DFT results

Compound  Space group  Case  Functional  V/N [A^3/atom]  measured
trigonal MgCd$_2$S$_2$Te  P3m1  -  DFT-LDA  26.0  -
tetragonal lithium peroxide  P4$_2$/mnm  -3% biaxial strain in the (001) plane  r2SCAN meta-GGA  9.2  unstrained LiO (P63/mmc): volume 8.47 Å³/atom (diffraction)
RuSi  Pnma  -  DFT-LDA  13.2  -
orthorhombic Ga$_4$NP$_2$Bi  Pmm2  -  rev-vdW-DF2  20.6  -